Calculated properties

Y3NbO7 in Cmcm by MACE-MPA-0+D3(BJ) (machine-learned potential) -> Voigt–Reuss–Hill shear modulus 86.69 GPa, modulus of elasticity (Hill average) 221.4 GPa, highest zone-center phonon frequency of the computed cell 813.2 cm^-1, ν_H 0.277, polycrystalline longitudinal elastic wave velocity v_l 7.268 km/s, speed of sound (shear waves, polycrystal) 4.035 km/s; vs experiment: Y3NbO7 (Fm-3m): Young's modulus 236 GPa
alpha-quartz silica(0001), 5.5 Å thick film by rSCAN -> computed minimum vertical band gap 4.186 eV; vs experiment: bulk SiO2 (P42/mnm): optical gap 8.75 eV (single crystal, 290 K, optical absorption threshold)
Li2AgNbS4 in P-42m by HSE06@PBE -> computed largest E_g near the Fermi energy 3.241 eV, computed highest occupied to lowest unoccupied eigenvalue gap 3.241 eV
Fe3Co in Immm, (010) surface, 4.0 Å film by DFT-LDA -> average DOS within approximately ±0.2 eV of the Fermi level 0.967 states/eV per atom, spin polarisation in the vicinity of the Fermi level -64.01 %, largest on-site spin moment 2.820 μ_B
Ge4Si in C2/m, neutral Ge vacancy (site 1 of 4), 30-atom cell, Si-rich by MACE-MPA-0 (machine-learned potential) -> energy of formation 1.95 eV
GaAlAsSb in P3m1 by DFT (PBE) (remark: doubtful: it includes the strain energy of another functional's geometry) -> ΔE_f -0.26 eV/atom
Th2SbO2I in P4mm, Te_I, 1 in every 4 substituted by DFT (PBEsol) -> lattice parameter a 4.108 angstrom, c-axis lattice parameter 7.534 angstrom, average of the 13 shortest interatomic distances from the doping site 3.410 angstrom, atomic volume change ΔΩ/Ω_0 -0.985 %
YInSc2N4 in Pmm2 by DFT-LDA -> bulk modulus K 202 GPa
chalcopyrite lithium indium diselenide in I-42d by MACE-MPA-0 (machine-learned potential) -> ΔE_f -0.89 eV/atom
chromium thiophosphate (CrPS4) in C2/m, sheet, 1 ML by r2SCAN meta-GGA -> ionization energy 6.11 eV
barium disulfide (BaS2) in C2/c, (010) slab, 9.6 Å thick film by HSE06@PBE -> computed minimum vertical band gap 2.763 eV
YCN(010) in C2/m, 3.7 Å thick film by DFT (PBEsol) -> conduction band minimum below the vacuum level 4.21 eV
Sc2Ga2SiO8 in C2/m by DFT (PBEsol) -> average distance between Ga and its 6 nearest neighbours 2.009 angstrom
Ta4WTiC6(010) in C2/m, 9.4 Å thick film by r²SCAN+rVV10 (remark: doubtful: it includes the strain energy of another functional's geometry) -> γ_surf 3.74 J/m2
Ruddlesden-Popper barium orthoplumbate(001), 6.6 Å thick film by DFT (PBEsol) -> conduction band minimum below the vacuum level 2.20 eV
zinc silicon nitride (ZnSiN2) in R-3m by rev-vdW-DF2 -> electron band mass 0.42 m_e
CuInO2 in R3m, (11-20) surface, 7.0 Å film by DFT (PBE) (remark: doubtful: the gap is so narrow that the bands may be crossed or inverted) -> computed minimum vertical band gap 0.058 eV
KAgSb2S4 in C2, (100) surface, 10.2 Å film by r²SCANh -> computed minimum vertical band gap 2.247 eV
rhombohedral antimony selenide in R-3m, sheet, 3-layer by HSE06 hybrid DFT -> conduction band minimum below the vacuum level 4.88 eV; vs experiment: Sb2Se3 (Pnma): electron affinity 4.15 eV
TaWN2 in Pmm2, Sb substituting for W, 25% Sb by rSCAN -> average DOS within approximately ±0.4 eV of the Fermi level 0.309 states/eV per atom
BaLa2Cl8 in C2/m by DFT (PBEsol) -> ΔE_f -2.49 eV/atom
PdNiSi2(010) in P21/m, 6.8 Å thick film by DFT (PBE) -> γ_surf 1.51 J/m2
15R-silicon carbide in R3m, B_C (site 2 of 5), 1 in every 20 substituted by PBE+D4 (remark: doubtful: it includes the strain energy of another functional's geometry) -> substitution energy 2.15 eV
AuCuSn2 in P-3m1 by DFT (PBEsol) (remark: without LO-TO splitting) -> highest optical phonon frequency at Γ 211 cm^-1